Computed values

## MoAl$_{4}$ (No. 8), Sn atom occupying an Al lattice site (site 6 of 7), site fraction 1/24
PBEsol results
ΔE$_{sub}$: 0.5 eV

## ZnSn$_{2}$ (No. 225), neutral Sn interstitial, 24-atom supercell, Sn-rich conditions
r²SCAN results
remark: doubtful
E$_{form}$: 2.0 eV

## Zr$_{2}$NbVO$_{8}$F$_{2}$ (No. 8)
r²SCAN results
remark: doubtful
hole effective mass (harmonic mean over directions): 6.042 m_0

## Ba$_{2}$TiO$_{4}$ (dibarium titanate) (No. 14), Se atom occupying a Ti lattice site, site fraction 1/4
r²SCAN+D3(BJ)-ATM results
remark: doubtful: it includes the strain energy of another functional's geometry
ΔE$_{sub}$: 8.1 eV

## Co3NiCu2 (Pm)
HSE06 results
average volume per atom: 12 A^3/atom

## SrAg$_{2}$GeS$_{4}$ (No. 23), Na atom occupying an Ag lattice site, site fraction 1/8
r²SCAN results
ΔE$_{sub}$: -1.8 eV

## HfFeIn$_{5}$ (No. 47), neutral Hf vacancy defect, cell size N$_{atoms}$ = 28
r²SCAN results
average DOS within approximately ±0.4 eV of the Fermi level: 0.393 states/eV per atom
total spin magnetic moment of the cell: 0.000 Bohr magnetons
max. atomic spin moment m$_{s}$: 2.574 Bohr magnetons

## W2RhCo (I4/mmm), V substituting for W, 1 in 16
HISS results
average DOS within approximately ±0.4 eV of the Fermi level: 0.389 states/eV per atom

## PbCO2Cl (C2/m), P substituting for C, 1 in 8
MACE-MPA-0 (machine-learned potential) results
remark: doubtful: the cell's symmetry or starting geometry may have kept it from a lower structure
ΔE$_{sub}$: -0.1 eV

## Sn$_{3}$TeO$_{4}$Br$_{2}$ (No. 38)
B3PW91 results
computed energy band gap: 2.4 eV

## In$_{5}$Ga$_{3}$As$_{8}$ (No. 146), Al atom occupying a Ga lattice site, site fraction 1/6
PBEsol results
ΔE$_{sub}$: -0.3 eV

## Sr2Ta2O7 (C2/m)
PBEsol results
transverse wave speed c$_{T}$ in a polycrystalline solid: 2.149 km s⁻¹
elastic Debye temperature θ$_{D}$: 277.2 K

## Sn$_{2}$Te$_{3}$ (No. 166)
HSE06 results
average DOS within approximately ±0.4 eV of the Fermi level: 0.434 states/eV per atom

## HgZn$_{2}$S$_{2}$Se (No. 156), Al atom occupying a Hg lattice site, site fraction 1/4
AM05 results
computed largest gap near E$_{F}$: 0.840 eV
computed E$_{LUMO}$ − E$_{HOMO}$: 0.000 eV

## AuTaS3 (Cmcm)
MACE-MPA-0 (machine-learned potential) results
Voigt–Reuss–Hill shear modulus: 29.73 GPa
Young's modulus (Voigt–Reuss–Hill average): 79.78 GPa
highest zone-center phonon frequency of the computed cell: 371.8 cm-1
polycrystalline Poisson's ratio ν (Hill average): 0.342
v$_{L}$ (polycrystal): 3.860 km s⁻¹
transverse wave speed c$_{T}$ in a polycrystalline solid: 1.892 km s⁻¹

## MgAg$_{2}$SiSSe$_{3}$ (No. 8), Cl atom occupying a Se lattice site (site 1 of 2), site fraction 1/12
r²SCAN results
total spin magnetic moment of the cell: 1 Bohr magnetons
max. atomic spin moment m$_{s}$: 0.257 Bohr magnetons

## ScAl$_{2}$Si (No. 119), (100) surface, 5.8 Å thick film
HSE06 results
computed energy band gap: 0.0 eV

## CsEuS$_{2}$ (No. 166)
PBEsol results
unit cell dimension a: 4.149 Å
unit-cell parameter c: 23.68 Å
crystal density: 4.925 g/cm3
nearest-neighbor distance averaged over all atoms: 2.966 Å
minimum distance between any two atoms: 2.802 Å
expt.: a = 4.137, c = 24.026 Å

## Ag$_{2}$PO$_{4}$ (No. 70), S atom occupying a P lattice site, site fraction 1/6
HSE06 results
average DOS within approximately ±0.4 eV of the Fermi level: 0.257 states/eV per atom

## 6H-carborundum (No. 186), Pd atom occupying a Si lattice site (site 3 of 3), site fraction 1/24
HISS results
computed E$_{LUMO}$ − E$_{HOMO}$: 0.052 eV

## wurtzite cadmium(II) selenide (No. 186), Nb atom occupying a Cd lattice site, x_Nb = 12.5%
HSE06 results
remark: doubtful: the moment doesn't fit the electron count, so bands are partly filled on this k-mesh
computed largest gap near E$_{F}$: 1.042 eV
computed E$_{LUMO}$ − E$_{HOMO}$: 0.000 eV
total spin magnetic moment of the cell: 2.75 Bohr magnetons
max. atomic spin moment m$_{s}$: 1.841 Bohr magnetons
expt.: undoped CdSe (P63mc): band gap = 1.7 eV (bulk)

## Ta$_{2}$BSe$_{2}$ (No. 166), 2D form, 1 ML
HISS results
computed energy band gap: 0.0 eV

## InGa$_{6}$P$_{3}$As$_{4}$ (No. 1), neutral As vacancy defect (site 1 of 4), vs. pure elements, 28 atoms/cell
HSE06 results
remark: doubtful: it includes the strain energy of another functional's geometry
E$_{form}$: 3.8 eV

## Mg$_{5}$Pd$_{4}$Sn (No. 123)
r²SCAN+D3(BJ) results
average DOS within approximately ±0.4 eV of the Fermi level: 0.283 states/eV per atom